Calculated properties

Fe2VSe4 [C2/m], sheet, 1 layer by rev-vdW-DF2 -> average DOS within approximately ±0.2 eV of the Fermi level 0.649 states/eV per atom, spin polarization around the Fermi energy -9.22 %, max. atomic spin moment m_s 2.310 μ_B
Pt4GeSi [C2/m], (010) facet, film thickness 4.0 Å by r²SCAN -> average DOS within approximately ±0.2 eV of the Fermi level 0.479 states/eV per atom
ZrGeS3Se [P3m1], P_{S} (site 2 of 3), dopant: P, 16.7% by MS2 -> average DOS within approximately ±0.4 eV of the Fermi level 0.242 states/eV per atom
VReSeS3, atomically thin sheet by PBE -> formation energy -0.74 eV atom⁻¹
SnZnTe2 [R3m], atomically thin sheet, 1 layer thick by PBE+D3(BJ) -> average electron effective mass 0.32 m0
Zr2NbC2N [P-3m1], Ta substituting for Nb, 1 in 4 by r²SCAN -> length of lattice vector a 3.254 Å, c 7.914 Å, average of the 6 shortest interatomic distances from the doping site 2.261 Å, change in average atomic volume -0.163 %
Cd2ZnSeTe2 [P3m1], (11-20) facet, film thickness 8.8 Å by HSE06@PBE -> calculated direct band gap 2.158 eV
CuSnO2 [P4mm], atomically thin sheet, 2 ML by LDA+U (remark: doubtful) -> average DOS within approximately ±0.2 eV of the Fermi level 0.295 states/eV per atom
ScAuGe [P63mc], (10-10) facet, film thickness 7.5 Å by r²SCAN -> workfunction 4.80 eV
alpha-Si3N4 [P31c], S substituting for N (site 4 of 4), 1 in 16 by mBJ -> max. atomic spin moment m_s 0.073 μ_B
IrPt3 [P4/mmm], (110) facet, film thickness 7.9 Å by LDA -> average DOS within approximately ±0.2 eV of the Fermi level 1.629 states/eV per atom
RuFe2Ni [P4/mmm], (110) facet, film thickness 8.4 Å by PBE -> workfunction 4.74 eV
TiPt3, (111) film, about 9 Å thick, with Ni for the outermost Pt by WC -> average DOS within approximately ±0.2 eV of the Fermi level 0.614 states/eV per atom
PbSb2Te4, sheet by HSE06 -> calculated largest energy gap near the Fermi level 1.150 eV, calculated E_LUMO − E_HOMO 1.150 eV
3R-MoS2 [R3m], atomically thin sheet, 1 layer thick by r²SCAN -> valence band maximum below the vacuum level 6.10 eV [experimental value: MoS2 (2H monolayer, P63/mmc): ionisation energy 6.02 eV (monolayer, UPS)]
Al2AsSb [P-4m2], (100) facet, film thickness 19.1 Å by revTPSS (remark: doubtful: it includes the strain energy of another functional's geometry) -> E_surf 0.62 J m⁻²